First-principles data

| compound | space group | case | theory | remark | result | measured |
|---|---|---|---|---|---|---|
| Ga₂In₅AsSb₆ | Cm | neutral Sb vacancy (VSb) (site 1 of 6), 42-atom cell, from the pure elements | optB88-vdW | doubtful: it includes the strain energy of another functional's geometry | formation energy 1.33 eV | - |
| TiSiC₂ | Pmc2₁ | - | DD-r²SCANH | - | calculated widest gap near the Fermi level 1.253 eV; calculated gap between filled and empty levels 1.253 eV | - |
| β′-MoO₃ | - | Mg replacing Mo (MgMo) (site 1 of 2), 1 in 8 | HSE06 | doubtful: it includes the strain energy of another functional's geometry | substitution energy 6.87 eV | - |
| Si₈C₇Ge | Pmm2 | N replacing C (NC) (site 2 of 5), 1 in 14 | r²SCAN+D3(BJ)-ATM | - | substitution energy -0.04 eV | - |
| AgInS2 | Pmn21 | - | PBEsol | - | volume 24.1 Å³/atom | AgInS2 (R-3m): volume = 19.76 Å³/atom (diffraction) |
| Pb₂KRbAs₂ | P3m1 | neutral K vacancy (VK), 24-atom cell, from the pure elements | PBEsol | - | formation energy 1.83 eV | - |
| Ti3TaGa2N2 | P3m1 | Sn substituting for Ga (next to 6 Ga and 6 Ti), 1 in 8 | PBEsol | - | substitution energy 0.30 eV | - |
| In₃Sc₂YN₆ | Pmm2 | C replacing N (CN) (site 3 of 6), 1 in 12 | r2SCAN | - | lattice constant a 3.297 Å; lattice constant b 4.723 Å; lattice constant c 9.783 Å; mean distance from the doped site to its 6 nearest neighbours 2.330 Å; change in volume per atom 0.937 % | - |
| RuCr₃(110) surface | P4/mmm | 8.0 Å film | r2SCAN | doubtful | surface energy 2.42 J/m2 | - |
| SiSn | Imm2 | neutral Si vacancy (site 1 of 5), 30-atom cell, Sn-rich | vdW-DF-cx | doubtful: it includes the strain energy of another functional's geometry | formation energy 1.67 eV | - |
| NbPtS2Te2 | P1 | - | PBEsol+DMFT | - | largest lasting moment of a d shell in the paramagnet 0.195 μB; largest instantaneous moment of a d shell 1.705 μB; mass enhancement of the quasiparticles 1.093 | - |
| Ga₂MgSe₂Te₂ | C2 | - | r2SCAN | - | elastic Debye temperature 213.5 K | - |